Calculated properties

cuprostibite (dicopper antimonide)
functional: PBEsol
electron–phonon coupling constant times mean square phonon energy: 61 meV²
electron-phonon-coupling-weighted log-average phonon energy: 11.7 meV

MgIrSb in #216
functional: r2SCAN
ρ(300 K) for 8 nm × 8 nm wire from r2SCAN: 27.8 μΩ·cm

LiNbPd2 in #225
functional: r2SCAN
planar-surface αs: 42 %
Q_LSP (−ε′/ε″) at 633 nm: 0.00
reflectivity at 633 nm: 52 %
light transmittance τv of a layer of thickness 10 nm under daylight illumination: 24 %
polarization contrast in reflectance at 633 nm: 0 points
median-to-maximum ratio of the plasma frequencies along the three principal axes: 1

(NO2)PF6 in Cmmm
functional: optB86b-vdW
cell volume per atom: 11.9 A^3/atom

niobium pentachloride (NbCl5) in #12, temperature: 300, bands: hse06, doping: 19
functional: Boltzmann transport with scattering in proportion to the density of states (r2SCAN's bands fitted to HSE06's, with spin-orbit coupling)
S (ne = 10¹⁹ cm⁻³, T = 300 K, τ⁻¹ ∝ DOS): -426 uV/K
S (p = 10¹⁹ cm⁻³, T = 300 K, 1/τ ∝ DOS): 453 uV/K

Pd2Te4Se3 in P3m1
functional: r2SCAN+rVV10
volumetric mass density: 7.25 g/cm^3
E_hull (compound itself excluded from the hull): 20 meV/atom
cohesive energy Ec: 3.22 eV atom⁻¹
density of states at the Fermi level: 0.30 per eV per atom

Li2CaTi2N4 in #142
functional: r2SCAN
magnetic moment per atom: 0.00 μB/atom

FeSi-type PdGa
functional: r2SCAN
planar-surface αs: 42 %
Q_LSP (−ε′/ε″) at 633 nm: 0.00
reflectivity at 633 nm: 56 %
light transmittance τv of a layer of thickness 10 nm under daylight illumination: 17 %
polarization contrast in reflectance at 633 nm: 0 points
mean imaginary relative permittivity ε″ due to interband transitions in the 800–2500 nm range: 29.5

Cs2ZrI6 in Fm-3m
functional: the Bethe-Salpeter equation (on r2SCAN's bands)
total oscillator strength of the lowest bright exciton: 1.68 per nm³
exciton singlet–triplet splitting: 133.5 meV
BSE-calculated electron–hole binding energy of the lowest-lying spin-singlet exciton: 0.865 eV
splitting between the lowest singlet and the lowest bright exciton: 323 meV

SrS4O13 in #15
functional: r2SCAN+rVV10
remark: without LO-TO splitting
highest Γ-point phonon frequency: 1403 cm^-1

LiSi2P5 in #12
functional: r2SCAN+rVV10
cell volume per atom: 20.3 A^3/atom

magnesium germanium arsenide (MgGeAs2) in #122
functional: r2SCAN+rVV10
magnetic moment per atom: 0.00 μB/atom

hafnium trisulfide (HfS3) in #11
functional: r2SCAN+D4
volumetric mass density: 5.52 g/cm^3
E_hull (compound itself excluded from the hull): -32 meV/atom
experiment: density = 5.7 g/cm³

strontium bromate (Sr(BrO3)2) in #43
functional: r2SCAN+rVV10
volumetric mass density: 4.00 g/cm^3
E_hull (compound itself excluded from the hull): 77 meV/atom
cohesive energy Ec: 3.22 eV atom⁻¹

silver oxide (Ag2O) in #136
functional: a learned potential, on a structure that the potential relaxed and DFT didn't
equilibrium volume V0 from ML force field relaxation only (no DFT relaxation): 15.36 A^3/atom
MLFF formation energy E_form of the MLFF-optimised structure without DFT re-optimisation: 0.027 eV atom⁻¹
MLIP energy above competing phases (MLIP-relaxed structure, no DFT relaxation): 102 meV/atom
experiment: Ag2O (Pn-3m): volume = 17.98 Å³/atom (diffraction), formation enthalpy = -31 kJ/mol (298 K, Kubaschewski thermochemical tables)

CuInSi2As4 in #82
functional: an optimally tuned hybrid (PBE-based)
tuned short-range Hartree–Fock exchange fraction: 25.0 %
WF spread Ω for the orbital used to tune the hybrid: 3.57 Å²